{"compound": "orthorhombic In3P2Sb", "space_group": "Imm2", "method": "hybrid DFT (HSE06)", "calculated smallest direct gap [eV]": 0.763}
{"compound": "monoclinic Sc2AlN3", "space_group": "C2/m", "method": "MACE-MPA-0 (machine-learned potential)", "shear modulus (Hill average) [GPa]": 142.7, "Young's modulus (Hill average) [GPa]": 351.7}
{"compound": "cubic BaZrO3", "space_group": "Pm-3m", "method": "DFT-PBEsol", "calculated widest gap near the Fermi level [eV]": 3.152, "calculated gap between filled and empty levels [eV]": 3.152, "experimental value": "band gap = 4.74 eV (cubic perovskite, UV-visible transmittance)"}
{"compound": "fcc Co (110) surface", "system": "thickness t = 7.3 Å", "method": "DFT-PBEsol", "mean distance to the nearest neighbour [Å]": 2.345, "distance between the film's outermost nuclei [Å]": 5.879, "shortest distance between two atoms [Å]": 2.333}